ordered In$_{0.6}$Al$_{0.4}$As$_{0.6}$Sb$_{0.4}$ in R3m, rhombohedral, +3% biaxial strain parallel to (10-10) by r2SCAN+SOC -> cell volume per atom 29.9 Å3/atom
Sr$_2$ZnTeO$_6$ in C2/m, monoclinic by r2SCAN+D4 -> electron effective mass 0.36 m_0
Mn2AlB2 MAB phase in Cmmm, +1% uniaxial strain along [100] by r²SCAN -> lattice parameter along the a axis 2.897 Å, b-axis lattice constant 10.98 Å, unit-cell parameter c 2.810 Å, ρ 5.888 g/cm3, mean NN distance 1.999 Å, d$_{min}$(Mn–first shell) 2.122 Å [experimental value: Mn2AlB2 (Cmmm): a = 2.923, b = 11.07, c = 2.899 Å (powder X-ray diffraction, on the paper's own axes)]
CsK$_2$InCl$_6$ in R3, rhombohedral, +2% biaxial strain parallel to (0001), zero out-of-plane strain by r²SCAN -> strain energy 3.253 meV per atom, mean in-plane stress σ$_∥$ (positive = tensile) 0.716 GPa
YSc$_2$Ga$_3$N$_6$ in P-3m1, trigonal by r²SCAN -> hole effective mass m$_h$* harmonically averaged over directions 0.555 m_0
Nb$_3$Zn in Pm-3m, cubic by WC -> minimum optical phonon frequency ω$_{min}$ at the Γ point (imaginary modes negative) 177.7 1/cm
AgInSe$_2$ in R-3m, rhombohedral, uniaxially strained by +1.5% along [1-100], zero transverse strain by PET-OMAD-S (machine-learned potential) -> minimum optical phonon frequency ω$_{min}$ at the Γ point (imaginary modes negative) 54.64 1/cm
HfGeO$_4$ in Cmmm, orthorhombic, under an applied pressure of 5 GPa by GGA-PBEsol -> cell volume per atom 10.8 Å3/atom [experimental value: HfGeO4 (I41/a) at ambient pressure: volume 10.34 Å³/atom (diffraction)]
Zr$_3$S$_5$Te in P3m1, trigonal, uniaxial [11-20] strain of -1.5% by HSE06+D3(BJ) -> cell volume per atom 22.2 Å3/atom
CdGeN$_2$ in I-42d, tetragonal by WC -> ΔE$_f$ -0.18 eV per atom
hexagonal InFeO$_3$ in P6$_3$/mmc, hexagonal, under an applied pressure of 9 GPa by MACE-MPA-0 (machine-learned potential) (remark: not the ground state) -> cell volume per atom 11.7 Å3/atom [experimental value: InFeO3 (P63/mmc) at ambient pressure: volume 11.67 Å³/atom (296 K, diffraction)]
Al$_3$B$_2$P$_3$As$_2$ in R3m, rhombohedral, +0.75% biaxial strain parallel to (0001) by HSEsol -> theoretical electronic band gap 1.11 eV
MgAuZn in Pm, monoclinic by GGA-PBEsol -> mean first-shell distance ⟨R⟩ for the Au site 2.848 Å
Al$_6$NP$_4$As in P3m1, trigonal by HSE -> theoretical electronic band gap 0.99 eV
TlAgNa₂Br₅Cl in #1 by GGA-PBEsol -> modulus of rigidity (Hill average) 6.65 GPa, Young's modulus (Voigt–Reuss–Hill average) 18.41 GPa, highest phonon frequency at q = 0 for the cell used in the calculation 178.9 1/cm, mixing energy relative to Na$_2$AgTlCl$_6$ and Na$_2$AgTlBr$_6$ in the R3 structure 1.975 meV per atom, Hill-averaged Poisson ratio 0.384, polycrystalline longitudinal elastic wave velocity v$_l$ 2.750 km/s
Ti$_3$Cu$_4$Si$_2$ in P-62m, hexagonal, fixed Ti$_3$Cu$_4$Ge$_2$ cell by vdW-DF3-opt1 -> density of states N(E) averaged over approximately E$_F$ ± 0.2 eV 0.512 states/eV per atom
BaSr2InO in P4/mmm by optB86b-vdW -> cell volume per atom 29.2 Å3/atom
Ba3MgN2O in P4/mmm by r²SCAN -> electron effective mass 0.23 m_0
VCr$_3$B$_2$ in Fmm2, orthorhombic, uniaxially strained by +1.6% along [001], zero transverse strain by r²SCAN -> minimum optical phonon frequency ω$_{min}$ at the Γ point (imaginary modes negative) -145.6 1/cm
MoSi2-type Au$_2$Al in I4/mmm, tetragonal, +0.5% biaxial strain parallel to (001) by r²SCAN -> minimum optical phonon frequency ω$_{min}$ at the Γ point (imaginary modes negative) 87.39 1/cm
Ca2LaSe3 in Immm by r2SCAN+SOC -> ΔE$_f$ -2.25 eV per atom
LaIn$_2$HgSi in I4mm, tetragonal by r2SCAN+SOC -> ΔE$_f$ -0.35 eV per atom
CaSn$_2$Se$_3$ in Immm, orthorhombic, +2.25% shear deformation between [001] and [010] by HSE (remark: doubtful: the cells may differ in a second way, such as a distortion that only some of them made, so their differences needn't come from the stated change) -> theoretical minimum vertical band gap 1.033 eV, strain energy 0.450 meV per atom, shearing stress 0.389 GPa
super-Cmcm InSb, uniaxial [100] strain of +2.4% by HSE12s (remark: without LO-TO splitting) -> highest-frequency Γ mode without LO–TO splitting 162 1/cm [experimental value: unstrained InSb (zincblende, F-43m): highest zone-centre phonon 179.6 cm⁻¹ (300 K, polarized micro-Raman)]